Calculated properties

Q: What does DFT-r2SCAN give for CrCo2 (Cmcm) (-2% biaxial strain in the (001) plane)?
A: The unit-cell parameter a is 2.408 angstrom, the b is 12.53 angstrom, the c is 3.978 angstrom, the ρ_calc is 9.401 g/cm^3, the average nearest-neighbor distance ⟨dNN⟩ is 2.406 angstrom and the distance from chromium to the closest atom in its first coordination shell is 2.404 angstrom.

Task: estimate the WC result for ordered NiS0.5Se0.5 (#115).
Answer: density of states within about 0.4 eV of the Fermi energy 0.806 states/eV per atom

Task: estimate the DFT-PBEsol result for rock-salt hafnium mononitride (#225).
Answer: density of states within about 0.2 eV of the Fermi energy 0.303 states/eV per atom and mean carrier speed at the Fermi energy 10.91 10⁵ m/s

Task: estimate the DFT-r2SCAN result for Cu5 Mn1 (#65).
Answer: isotropic aggregate VP 5.019 km s⁻¹, polycrystalline transverse sound velocity 2.500 km s⁻¹ and θD from the mean sound velocity 364.6 K

Q: What does PET-OMat-S (machine-learned potential) give for Pt1 Si1 Ta1 (#63) (remark: without LO-TO splitting)?
A: The highest Γ-point phonon frequency is 396 1/cm.

Task: estimate the HSE06+D3 result for tin(IV) sulfide (#166) (uniaxial strain ε = -1.2% along [1-100]).
Answer: average volume per atom 23.5 Å³/atom

Q: What does DFT-HSE06 give for Au1 Hf8 Ru3 (#123)?
A: The average volume per atom is 19.1 Å³/atom.

Task: estimate the PET-OMat-S (machine-learned potential) result for ordered WS0.5Se1.5 (#25) (remark: doubtful: it includes the strain energy of another functional's geometry).
Answer: enthalpy of formation -0.60 eV per atom

Task: estimate the r2SCAN+D3(BJ) result for H2 O3 Zn2 (#164).
Answer: average volume per atom 8.5 Å³/atom

Task: estimate the TASK result for TiNb4 (C2/m) (-1.6% uniaxial strain along [100]).
Answer: density of states within about 0.2 eV of the Fermi energy 1.294 states/eV per atom

Task: estimate the PET-MAD-S 1.6+D3(BJ) (machine-learned potential) result for Al2 Hg1 Po4 (#82) ((001) plane strained biaxially by +3%).
Answer: average volume per atom 35.5 Å³/atom

Q: What does DFT-r2SCAN give for Hf1 Pt4 Sb4 Ti2 (#39)?
A: The enthalpy of formation is -0.92 eV per atom.

Q: What does DFT-PBEsol give for Co3RuNi4Si4 (Cm)?
A: The average volume per atom is 10.9 Å³/atom.

Q: What does MACE-MPA-0 (machine-learned potential) give for Cd2Sn5S7 (R3m) (remark: without LO-TO splitting)?
A: The highest Γ-point phonon frequency is 272 1/cm.

Task: estimate the MS-B86bl result for Ag1 Nb1 (#129).
Answer: enthalpy of formation 0.22 eV per atom

Q: What does DFT-HSE06 give for Mn1 P1 Rh1 (#189)?
A: The computed band gap Eg is 0.00 eV.

Task: estimate the DFT-PBEsol result for Ca2 Gd1 Ir1 (#63).
Answer: total magnetic moment per atom 1.80 μB/atom

Q: What does DFT-HSE06 give for C1 N1 Pt4 Zr4 (#12)?
A: The computed band gap Eg is 0.00 eV.

Task: estimate the DFT-r2SCAN result for Ge1 O8 Zr3 (#121) (4.5 GPa).
Answer: average volume per atom 10.8 Å³/atom
Experimentally, Ge1 O8 Zr3 (I-42m) at ambient pressure has a volume of 10.91 Å³/atom (diffraction).

Q: What does rVV10 give for C18H8N4O2 (C2/m) (-2% uniaxial strain along [100])?
A: The average volume per atom is 9.6 Å³/atom.
In experiments on unstrained C18H8N4O2 (C2/m), the volume is 10.04 Å³/atom (296 K, diffraction).

Q: What does PET-OMat-S+D3(BJ) (machine-learned potential) give for ordered Sr0.75Ca0.25S (#123)?
A: The lowest optical phonon frequency at Γ (imaginary shown as negative) is 62.72 1/cm.

Task: estimate the MEAM (force field) result for Co1 Mn6 Ni3 (#99).
Answer: average volume per atom 11.8 Å³/atom

Q: What does DFT-PBEsol give for Co1 Hf1 Si1 (#62) ((010) plane strained biaxially by -1%)?
A: The average volume per atom is 13.9 Å³/atom.

Q: What does r2SCAN+D3(BJ) give for aurous cyanide (#160) (remark: doubtful: two programs disagree under rev-vdW-DF2)?
A: The average volume per atom is 18.0 Å³/atom.